DFT results

Calculations on Y2Ga3Al3N8 (No. 6) with GGA-PBEsol yield a mean electron effective mass of 0.29 electron masses.
With PBE+D3(BJ), we obtain for Ga5P3As2 (No. 8) a hole mass (harmonic mean over directions) of 0.169 m_e.
With PBEsol+D3(BJ), we obtain for Cd2I3Cl (No. 166) (remark: doubtful) a hole mass (harmonic mean over directions) of 0.720 m_e.
Calculations on TiN (No. 194) with revTPSS (remark: doubtful: it includes the strain energy of another functional's geometry) yield a formation energy of -1.72 eV per atom. Experimentally, TiN (NaCl type, Fm-3m) has a formation enthalpy of -336 kJ/mol (298 K).
With TPSS, we obtain for InN (No. 194) an energy relative to the wurtzite structure of 282.1 meV/atom.
Calculations on B2 AgCd with PBE+D3 (remark: without LO-TO splitting) yield a highest zone-center phonon frequency of 118 cm⁻¹.
Calculations on Sr2CaMoO6 (Fm-3m) (at 2 GPa) with GGA-PBEsol yield a volume of 13.6 Å³ per atom. Experimentally, Sr2CaMoO6 (P21/c) at ambient pressure has a volume of 13.79 Å³/atom (diffraction).
Calculations on α-Si3N4 (No. 159) (sheared by +4.5% between the [1-100] and [0001] axes) with GGA-PBE yield a mean electron effective mass of 0.63 electron masses. Measurements on Si3N4 (amorphous) find an electron mass of 0.5 m_e (film, approximate value).
With GGA-PBEsol, we obtain for PbZrO3 (No. 38) a calculated band gap of 2.61 eV.
Calculations on cubic CdTe (+1.5% (001) biaxial strain, out-of-plane dimension fixed) with PET-OMAD-S (machine-learned potential) (remark: without LO-TO splitting) yield a highest zone-center phonon frequency of 136 cm⁻¹. Measurements on unstrained CdTe (F-43m) find a highest zone-centre phonon of 141 cm⁻¹ (Raman scattering).
With PBE+D3(BJ), we obtain for W4S7Se (No. 156) (sheared by +1.8% between the [1-100] and [0001] axes) a mean distance to the nearest neighbour of 2.418 Å, a shortest distance from S to its first shell of neighbours of 2.402 Å and a longest distance from S to its first shell of neighbours of 2.412 Å.
With GGA-PBEsol, we obtain for Ca2LaCP (No. 99) a volume of 24.6 Å³ per atom.
Calculations on BiSbSe2Te (No. 160) with HSE03 yield a calculated smallest direct gap of 0.592 eV. Experiment gives BiSbSe2Te (tetradymite solid solution, R-3m) a band gap of 0.3 eV (77 K, scanning tunneling spectroscopy).
Calculations on LaZnSbO (No. 129) with r²SCAN (remark: doubtful: it includes the strain energy of another functional's geometry) yield a formation energy of -1.97 eV per atom.
With GGA-PBE, we obtain for Sr2SiCO6 (R32) a density of 3.263 g/cm³, a mean distance to the nearest neighbour of 1.656 Å, a lattice constant a of 5.485 Å, a lattice constant c of 18.24 Å and a mean distance from the Sr site to its 6 nearest neighbours of 2.554 Å.
Calculations on FeCoPt2 (No. 123) with MACE-MPA-0 (machine-learned potential) yield a formation energy of -0.16 eV per atom.
With PET-MAD-S 1.6 (machine-learned potential), we obtain for Si3C2Ge (No. 119) a lowest optical phonon at the zone centre (negative if imaginary) of 163.1 cm⁻¹.
With GGA-PBEsol, we obtain for MoB (I41/amd) (-1% uniaxial strain along [110]) a lattice constant a of 3.091 Å, a lattice constant c of 16.95 Å, a density of 8.761 g/cm³, a mean distance to the nearest neighbour of 2.071 Å, a shortest distance from Mo to its first shell of neighbours of 2.284 Å and a longest distance from Mo to its first shell of neighbours of 2.501 Å. Experiment gives unstrained MoB (tetragonal, I41/amd) a = 3.1, c = 16.97 Å. Experiment gives unstrained MoB (α, tetragonal, I41/amd) a density of 8.77 g/cm³.
Calculations on SrPbSiGeO6 (No. 47) ((001) plane strained biaxially by +3%) with PBE+D3(BJ) yield an energy relative to the unstrained cell of 23.78 meV/atom and a mean in-plane stress, positive in tension of 10.95 GPa.
With r²SCAN, we obtain for CuBiSe2 (No. 166) a lattice constant a of 4.034 Å, a lattice constant c of 19.09 Å, a density of 7.969 g/cm³ and a mean distance to the nearest neighbour of 2.762 Å.
With GGA-PBE, we obtain for Al3SbAs2 (No. 156) ((0001) plane strained biaxially by -3%) a mean electron effective mass of 0.32 electron masses.
Calculations on Ta2MoCN2 (No. 38) with r²SCAN yield a longest distance from Ta to its first shell of neighbours of 2.176 Å.
Calculations on LiBiO3 (R-3c) with GGA-PBEsol yield a density of 7.290 g/cm³, a mean distance to the nearest neighbour of 1.947 Å, a lattice constant a of 5.407 Å, a lattice constant c of 14.25 Å and a mean distance from the Bi site to its 6 nearest neighbours of 2.118 Å.
Calculations on PtNiAl4 (No. 97) with EAM (force field) yield a lowest optical phonon at the zone centre (negative if imaginary) of 51.52 cm⁻¹.
With GGA-PBEsol, we obtain for HTaO3 (No. 148) a volume of 11.3 Å³ per atom.
Calculations on Pt8GeSi7 (No. 8) with GGA-PBE yield a density of 12.20 g/cm³, a mean distance to the nearest neighbour of 2.442 Å, a lattice constant a of 12.04 Å, a lattice constant b of 7.281 Å, a lattice constant c of 5.682 Å and a β of the conventional cell of 90.11 °.
With GGA-PBE, we obtain for HfO2 (Pca21) (-3.6% biaxial strain in the (001) plane) a longest distance from Hf to its first shell of neighbours of 2.201 Å and a strain normal to the (001) plane of 2.377 %.
With r²SCAN, we obtain for TiNb2CN2 (No. 156) (under uniaxial strain of +2.4% in the [11-20] direction) a density of states within about 0.2 eV of the Fermi level of 0.453 states/eV per atom, an energy relative to the unstrained cell of 5.788 meV/atom and a uniaxial stress, positive in tension of 7.912 GPa.
Calculations on ZnSiS3 (No. 161) with PBE+D3 (remark: doubtful: it includes the strain energy of another functional's geometry) yield a formation energy of -0.59 eV per atom.
Calculations on Mg2TlAl (F-43m) (on the lattice of Mg2TlIn) with rSCAN (remark: doubtful) yield a mean Fermi velocity of 9.402 10⁵ m/s.
Calculations on CoAsO3 (No. 161) ((0001) plane strained biaxially by +2%) with MACE-MPA-0 (machine-learned potential) (remark: doubtful: it relaxed to a cell whose proportions differ from the given one's by over 8%) yield an energy relative to the unstrained cell of 6.425 meV/atom and a mean in-plane stress, positive in tension of 3.691 GPa.
With revTPSS, we obtain for BP (No. 194) (remark: doubtful: the gap is so narrow that the bands may be crossed or inverted) a calculated band gap of 0.13 eV. In experiments on BP (F-43m), the band gap is 2.0 eV (300 K).